DFT results

DFT-HSE06 predicts that Be₄CdS₂Se₃ [Imm2] (+3% strain along the [010] axis, no transverse cell relaxation) has a calculated E_gap of 3.05 eV.
evGW@r2SCAN predicts that stannite Cu2CdSiTe4 [I-42m] (+2% biaxial strain in the (110) plane) has a calculated E_gap of 0.71 eV.
DFT-r2SCAN predicts that RuIrW₂ [Cmmm] has an average volume per atom of 14.9 Å³/atom.
LDA (VWN) gives TaCu3 [P4/mmm] (on the lattice of FeCu3) a mean density of states in a window of roughly ±0.4 eV centred on EF of 1.307 states/eV per atom.
DFT-PBEsol gives B₂NP [I4̄2d] (-2% [100] uniaxial strain) a strain energy per atom of 4.822 meV per atom and a σ_uniaxial (tensile > 0) of -8.858 GPa.
HSE06+BSE predicts that KHBr₂ [R3̄m] has an EB of the lowest-lying direct exciton of 1.262 eV, a first bright exciton energy EX of 4.358 eV and a refractive index at λ = 589 nm from the Bethe–Salpeter equation of 1.795.
DFT-PBEsol predicts that ZrHfN₂ [R3̄m] has a phonon-induced electrical resistivity parallel to the basal plane at room temperature of 12.01 μΩ cm, a c-axis electron-phonon resistivity at room temperature of 14.07 μΩ cm, a λep of 0.682 and an electron mean free path at room temperature of 5.914 nm.
HSE12s gives AgLaSi₂ [Cmcm] a mean density of states in a window of roughly ±0.2 eV centred on EF of 0.237 states/eV per atom.
DFT-HSE06 predicts that InVSbF₆ [P3] has a total magnetic moment per atom of 0.33 μ_B/atom.
Stillinger-Weber (force field) gives HgTe [F-43m] (+2.4% biaxial strain in the (001) plane, other dimensions held) (remark: without LO-TO splitting) a highest optical phonon frequency at Γ of 163 1/cm. Experimentally, HgTe (zinc blende, F-43m) has a highest zone-centre phonon of 116 cm⁻¹ (film, 1.5 K, resonant Raman scattering).
DFT (LDA) predicts that BiSbAlS₄Cl [Cm] has an average volume per atom of 20.7 Å³/atom.
PET-OMat-S (machine-learned potential) gives SnCd₄Te₅ [I4/mmm] a lowest zone-centre optic mode frequency (negative when imaginary) of 20.74 1/cm.